PBEsol run on ScPdNiIn (F-43m) finished: frequency of the lowest Γ-point optical mode (negative values denote imaginary frequencies) = 106.4 cm⁻¹, dimensionless electron–phonon coupling λ_el-ph = 0.416, mean free path of electrons at 300 K = 6.000 nm
PBEsol run on Cd5S2Te3 (Imm2) finished: Debye temperature from elastic wave velocities = 178.1 K
SG4 run on Ba₂LaSbO₆ (#12) finished: theoretical lowest direct bandgap = 4.092 eV
PBEsol run on Ta₂Pt₃ (#139) finished: mean atomic volume = 15.7 A^3/atom
r2SCAN+rVV10 run on GeSe (#166) (remark: doubtful: the gap is so narrow that the bands may be crossed or inverted) finished: theoretical lowest direct bandgap = 0.266 eV; vs expt.: GeSe (Pnma): smallest direct gap 1.15 eV (single crystal, room-temperature absorption)
PET-OMAD-S (machine-learned potential) run on WMoRu₄Ir₂ (#38) finished: B_0 = 318 GPa
HSE06 run on A15 V3Sb (Pm-3n) finished: theoretical VBM–CBM gap = 0.00 eV; vs expt.: band gap 0 eV (A15, a metal, no gap)
PET-MAD-S 1.6 (machine-learned potential) run on IrAsTe (#29) finished: modulus of rigidity (Hill average) = 80.52 GPa, VRH Young's modulus = 201.2 GPa, Poisson's ratio ν_H in the Hill approximation = 0.249, longitudinal wave speed c_L in a polycrystal = 4.698 km/s, speed of sound (shear waves, polycrystal) = 2.715 km/s, Debye temperature from elastic wave velocities = 330.6 K
r2SCAN run on WFe2Ni (I4/mmm) (remark: without LO-TO splitting) finished: highest optical phonon frequency at Γ = 266 cm⁻¹
r2SCAN+D3(BJ) run on Sn₃SeS₅ (#156), (0001)-plane biaxial strain: +0.75% finished: frequency of the lowest Γ-point optical mode (negative values denote imaginary frequencies) = 21.67 cm⁻¹
BEEF-vdW run on BaLaCu₂Ge₂ (#99) finished: mean atomic volume = 24.3 A^3/atom
PBEsol run on TaNi₂ (#71) finished: E_form = -0.35 eV per atom